Computed values

Mo1 O6 Te1 Zn1 (P2_12_12, no. 18) was studied in DFT-HSE06, where its computed bandgap equals 4.21 eV.
O14 Ru3 Sr6 (P3, no. 143) was studied in DFT-HSE06, where its computed bandgap equals 0.74 eV.
Al7 Li3 Mg2 Sb4 Te8 (P1, no. 1) (start: r²SCAN) was studied in GW (G0W0@r2SCAN), where its computed bandgap equals 2.46 eV.
Within DFT-HSE06, Al5 Li1 Te8 (C2, no. 5) is found to have a computed bandgap of 1.88 eV.
Rb1 Rh1 S2 (R-3m, no. 166) was studied in r2SCAN+rVV10, where its computed bandgap equals 1.28 eV.
F5 Pa1 (Cmcm, no. 63) was studied in DFT-HSE06, where its computed bandgap equals 5.86 eV.
Al17 Li1 Te32 Zn6 (P2, no. 3) was studied in DFT-HSE06, where its computed bandgap equals 2.29 eV.
Ni2 O5 Zn1 (C2/m, no. 12) was studied in DFT-r2SCAN, where its computed bandgap equals 0.00 eV.
Cs3Na2GeAs3 (C2/m) was studied in DFT-HSE06, where its computed bandgap equals 1.37 eV.
CsHfAsS (P21/m) was studied in DFT-HSE06, where its computed bandgap equals 0.72 eV.
Within DFT-HSE06, Bi2Zr6O15 (P21) is found to have a computed bandgap of 3.50 eV.
ordered In0.25Ga1.75O3 (P-1, no. 2) was studied in DFT-HSE06, where its computed bandgap equals 3.93 eV.
Within DFT-r2SCAN, C4 Nb1 Ti2 W1 (I-4m2, no. 119) is found to have a computed bandgap of 0.00 eV.
Ag1 Hg2 S4 Tl1 (Pmn2_1, no. 31) was studied in DFT-HSE06, where its computed bandgap equals 0.47 eV.
N43 Zr32 (P-1, no. 2) was studied in DFT-r2SCAN, where its computed bandgap equals 0.29 eV.
F1 Ge7 O15 Sb1 (P1, no. 1) was studied in DFT-HSE06, where its computed bandgap equals 4.49 eV.
Al4 Cd2 Cr3 Te12 (C2/m, no. 12) was studied in r2SCAN+rVV10, where its computed bandgap equals 0.00 eV.
cubic Laves phase ScFe2 was studied in DFT-r2SCAN, where its computed bandgap equals 0.00 eV.
Within DFT-HSE06, Sr3MgTa2O9 (P21/c) is found to have a computed bandgap of 5.24 eV.
AgInW2O8 (P2/c) was studied in DD-r2SCANH with spin-orbit coupling, where its computed bandgap equals 4.40 eV. In experiments on AgInW2O8 (P2/c), the band gap is 3.12 eV (nanostructure, UV-vis diffuse reflectance).
CsIn2Al2Sb3Te2 (P-4m2) was studied in r2SCAN+rVV10, where its computed bandgap equals 0.92 eV.
Within DFT-HSE06, Ca1 Te2 Tl2 (P-3m1, no. 164) is found to have a computed bandgap of 0.74 eV.
Within DFT-r2SCAN, Ge3N4 (P63/m) is found to have a computed bandgap of 2.36 eV.
Within HSEsol, Mg8Cd7Zn16SnTe32 (P-42m) is found to have a computed bandgap of 1.13 eV.
Ag7 Al1 Hg4 Mo1 Se8 Sn3 Te8 (P1, no. 1) was studied in DFT-HSE06, where its computed bandgap equals 0.00 eV.
ordered Bi2Te0.5Se2S0.5 (R-3m, no. 166) was studied in DFT-HSE06, where its computed bandgap equals 0.76 eV.
O32 Pd1 Sn7 Sr16 (P2/m, no. 10) was studied in r2SCANh, where its computed bandgap equals 3.32 eV.
NaPaSb2 (R-3m) was studied in DFT-HSE06, where its computed bandgap equals 1.29 eV.
Within DFT-HSE06, ordered Mg0.8Cd0.2S (C2/m, no. 12) is found to have a computed bandgap of 3.02 eV.
Ge1 Hg1 Na2 O4 (Pc, no. 7) was studied in DFT-r2SCAN, where its computed bandgap equals 1.82 eV.
S13 Ta7 Te1 (R3, no. 146) was studied in r2SCAN+rVV10, where its computed bandgap equals 0.00 eV.
Within DFT-HSE06, ZnAl2SiN4 (Pmc21) is found to have a computed bandgap of 5.08 eV.